FeS in Pnma / PBE / density: 6.096 g/cm³ / mean distance to the nearest neighbour: 2.222 Å / lattice constant a: 5.179 Å / lattice constant b: 3.320 Å / lattice constant c: 5.570 Å / shortest distance from Fe to another atom: 2.222 Å [measured: FeS (hexagonal): density = 4740 kg/m³ (298 K)]
CuNa3I4 in No. 166 / PET-MAD-S 1.6 (machine-learned potential) / volume: 30.1 Å³/atom
ordered GaTe0.5Se0.5 in No. 187 / r2SCAN+D3(BJ) / theoretical band gap: 0.56 eV [measured: GaTe0.5Se0.5 (alloy, monoclinic, C2/m): band gap = 1.8 eV (nanostructure, photoluminescence)]
Co2SiO4 (dicobalt silicate) in No. 227, +3% biaxial strain parallel to (001), zero out-of-plane strain / rigid-ion Morse (force field) / energy relative to the unstrained cell: 19.21 meV/atom / mean in-plane stress, positive in tension: 9.633 GPa
ScGa2N3 in No. 186 / PBE / elastic constant C13: 96.18 GPa / elastic constant C33: 263.7 GPa / elastic constant C44: 51.46 GPa / Poisson's ratio (Hill average): 0.306 / longitudinal speed of sound in a polycrystal: 7.062 km/s / transverse speed of sound in a polycrystal: 3.730 km/s
ScAl3O6 in Cm / PBEsol / electron effective mass: 0.39 m_e
NiCoFe2 in No. 123, -1% (100) biaxial strain / PBEsol / lattice constant c: 5.253 Å / density: 8.681 g/cm³ / mean distance to the nearest neighbour: 2.429 Å / shortest distance from Co to its first shell of neighbours: 2.428 Å / longest distance from Co to its first shell of neighbours: 2.934 Å / strain normal to the (100) plane: 2.040 %
TiZrMg2S6 in No. 146 / PBE / electron effective mass: 1.39 m_e
ordered Si2.5Ge0.5N4 in No. 6 / PBE+D3 (remark: doubtful) / electron effective mass: 0.53 m_e
Ba2CuO2Cl in R-3m, +2% biaxial strain in the (0001) plane / PBEsol / volume: 24.7 Å³/atom [measured: unstrained Ba2CuO2Cl (R-3m): volume = 24.99 Å³/atom (diffraction)]
1T-TiSe2 in P-3m1 / vdW-DF-C09 (remark: without LO-TO splitting) / highest zone-center phonon: 308 cm-1
LiNbO3 in C2/m / PBE / density: 3.876 g/cm³ / mean distance to the nearest neighbour: 1.971 Å / lattice constant a: 5.093 Å / lattice constant b: 9.768 Å / lattice constant c: 5.161 Å / β of the conventional cell: 99.25 ° [measured: LiNbO3 (trigonal, R3c): density = 4.65 g/cm³]